First-principles data

At the DFT-PBEsol level, a (11-20)-oriented surface of hexagonal BeSiZr in P63/mmc (thickness t = 7.4 Å) shows an average nearest-neighbour interatomic distance of 2.355 Å, a film thickness t from the outermost nuclear positions of 5.788 Å and a min. internuclear distance of 2.142 Å. At the DFT-PBE level, a (110)-oriented surface of orthorhombic Ni5Pt in Pmmm (thickness t = 4.2 Å) shows a magnetization M of 0.66 μB/atom. According to SCAN, a (110)-oriented surface of cubic Mg2Si (dimagnesium silicide) in Fm-3m (thickness t = 6.7 Å) has a valence band maximum below the vacuum level of 4.16 eV. At the optB88-vdW level, an ultrathin sheet of trigonal SSeZr in P3m1 (layer count 2) (remark: doubtful) shows an E_vac − E_CBM of 5.31 eV. According to r2SCAN+D3(BJ)-ATM, a (010)-oriented surface of orthorhombic AsNb2P in Imm2 (thickness t = 15.3 Å) has a DOS within ~0.2 eV of EF of 0.392 states/eV per atom. According to PBE0@PBE, an ultrathin sheet of monoclinic Bi2Br3I3 in Cm (number of layers: 1) (remark: doubtful) has an E_vac − E_CBM of 3.41 eV. According to MACE-MPA-0 (machine-learned potential), the (010) surface of TiGeSi in C2/c (12.5 Å film) has a specific surface energy of 1.45 J/m^2. At the DFT-PBEsol level, In incorporated on the Cd sublattice (In_Cd) in tetragonal CdS4Y2 in I41/amd (1 out of 4) shows a substitutional energy of 0.46 eV. According to PET-OMat-S (machine-learned potential), Heusler MnNi2Sn has a volume per atom of 13.8 A^3/atom. Measurements on it find a volume of 13.91 Å³/atom (diffraction). According to DFT (LDA), a (10-10) film of VP (about 8 Å thick, with Se for the outermost P) (remark: doubtful) has a magnetization M of 0.00 μB/atom. At the PBE+D3(BJ) level, Hg incorporated on the Ga sublattice (Hg_Ga) (site 6 of 8) in trigonal Ga4SSe3 in P3m1 (1 out of 24) shows a computed largest energy gap near the Fermi level of 0.532 eV and a computed energy of the lowest unoccupied state relative to the highest occupied state of 0.000 eV. According to DFT-PBEsol, a (11-20)-oriented surface of rhombohedral CuNbO3 in R-3c (thickness t = 10.3 Å) has an E_vac − E_CBM of 4.78 eV. At the DFT-PBE level, orthorhombic O4SiSn in C2221 shows a hole effective mass (harmonic mean over directions) of 4.043 m_0, a G_VRH of 17.27 GPa and a VRH Young's modulus of 35.92 GPa. At the rev-vdW-DF2 level, the (110) surface of CsYHgSe3 in Cmcm (4.1 Å film) shows an E_vac − E_CBM of 3.39 eV. According to DFT-HSE06, a (010)-oriented surface of monoclinic CuGaSSe in Cc (thickness t = 7.7 Å) has a valence band maximum below the vacuum level of 5.98 eV. According to DFT-PBEsol, Ni substituting for Pt in PtHg2 in P4/mmm (1 in 8) (remark: doubtful) has a DOS within ~0.4 eV of EF of 0.320 states/eV per atom.